First-principles data

| compound | space group | system | method | remark | result | experiment |
|---|---|---|---|---|---|---|
| PbSc2RuO6 | R3 | - | DFT (PBEsol) | - | compression modulus 153 GPa | - |
| Tl2HSBr | P4mm | at the lattice parameters of Tl2HSI | DFT-LDA | without LO-TO splitting | highest Γ-point phonon frequency 2488 cm-1 | - |
| Sn3PO4F3 | R3 | - | SevenNet-0 (machine-learned potential) | - | volume 18.9 A^3/atom | volume 17.34 Å³/atom (diffraction) |
| TaAg2In | P4mm | on the lattice of ZrAg2In | HSE06 hybrid DFT | - | density of states within about 0.2 eV of the Fermi energy 0.400 states/eV per atom; mean magnitude of the group velocity on the Fermi surface 5.995 10⁵ m/s | - |
| KCuO | I4/mmm | - | DFT (PBEsol) | - | min. optical phonon freq. at Γ (imag. as negative) 59.62 cm-1 | - |
| AgAl4 | R-3m | under uniaxial strain of +1% in the [11-20] direction | HSE06 hybrid DFT | - | strain energy Es 0.933 meV/atom; stress along the uniaxial loading direction (positive for tension) 1.618 GPa | - |
| Co2NiAl | P4/mmm | uniaxial strain ∥ [110]: -3%, transverse dimensions constant | DFT (PBEsol) | - | min. optical phonon freq. at Γ (imag. as negative) 198.4 cm-1 | - |
| Fr2Ga2Sb2O | C2/m | - | DFT (PBEsol) | - | min. optical phonon freq. at Γ (imag. as negative) 37.72 cm-1 | - |
| RhPt2Zn | Cmmm | (001) in-plane biaxial strain of -3% | HSEsol | - | calculated energy band gap 0.00 eV | - |
| zirconium diantimonide (ZrSb2) | I4/mcm | - | vdW-DF-C09 | - | heat of formation -0.60 eV per atom | - |
| RePd2PtO6 | Cmmm | - | DFT (PBEsol) | - | calculated energy band gap 0.00 eV | - |
| Pb2AlTaO6 | Fm-3m | - | r2SCAN meta-GGA | - | calculated minimum direct band gap 3.216 eV | - |
| Cd5ZnS5Se | P3m1 | - | r2SCAN meta-GGA | - | volume 25.0 A^3/atom | - |
| Mg2Zn3S2Se3 | R3m | - | SOGGA | - | heat of formation -0.87 eV per atom | - |
| Mg3ZnO4 | Pmm2 | (001) in-plane biaxial strain of +1.5% | rigid-ion Morse (force field) | - | volume 11.3 A^3/atom | - |
| Rb4LiI5 | R-3m | - | r2SCAN meta-GGA | - | heat of formation -1.74 eV per atom | - |
| WMoVC3 | P-6 | - | HSE06 hybrid DFT | - | heat of formation -0.16 eV per atom | - |
| CdCo3Al2 | P4/mmm | - | PET-OMat-S (machine-learned potential) | - | volume 12.8 A^3/atom | - |
| Sc2CrAuC | P4/mmm | at 4 GPa | r2SCAN meta-GGA | - | net magnetization 0.50 Bohr magnetons per atom | - |
| RbLi2F3 | Immm | - | DFT (PBEsol) | - | elastic stiffness coefficient c33 86.72 GPa; elastic stiffness coefficient c44 18.68 GPa; Poisson's ratio (Hill) 0.341 | - |
| RhSi2 | Fm-3m | - | DFT (PBEsol) | without LO-TO splitting | highest Γ-point phonon frequency 292 cm-1 | - |
| InGeS3 | C2/m | biaxially strained by -3% in the (001) plane, cell otherwise fixed | DFT-LDA | - | strain energy Es 16.42 meV/atom; mean in-plane normal stress in the tension-positive convention -4.424 GPa | - |
| HfScInAl | I4/mmm | - | WC | - | density of states within about 0.2 eV of the Fermi energy 0.960 states/eV per atom | - |
| Hf2GeN4 | I-42d | - | DFT (PBEsol) | - | min. optical phonon freq. at Γ (imag. as negative) 78.44 cm-1; average ε∞ 7.791; directionally averaged long-wavelength refractive index 2.791; extraordinary minus ordinary refractive index 0.115 | - |
| wurtzite-derived Zn2PN3 | - | (010) in-plane biaxial strain of +1% | B1WC | - | calculated energy band gap 3.93 eV | unstrained Zn2PN3 (Cmc21): band gap 3.8 eV (powder, 295 K, diffuse reflectance) |
| Li2TlAlSe2S2 | C2 | - | HSE06 hybrid DFT | - | min. optical phonon freq. at Γ (imag. as negative) 69.15 cm-1 | - |
| MgTi2B6 | P6/mmm | - | DFT (PBEsol) | - | volume 8.6 A^3/atom | - |
| MnCuGa | P6_3/mmc | - | HSEsol | - | net magnetization 1.31 Bohr magnetons per atom | - |
| AuInS2 | R-3m | under uniaxial strain of +1% in the [0001] direction | DFT (PBEsol) | - | strain energy Es 1.379 meV/atom; stress along the uniaxial loading direction (positive for tension) 1.907 GPa | - |
| Ba2LaTaO6 | Fm-3m | - | DFT (PBEsol) | - | heat of formation -3.14 eV per atom | - |
| Ag2HSeI | P21/m | - | r2SCAN meta-GGA | - | min. optical phonon freq. at Γ (imag. as negative) 19.32 cm-1 | - |
| CoW | Pm-3m | - | WC | not the ground state | density of states within about 0.2 eV of the Fermi energy 1.817 states/eV per atom; spin polarization near the Fermi level -38.33 %; largest local spin magnetic moment μ_spin 1.345 μ_B | - |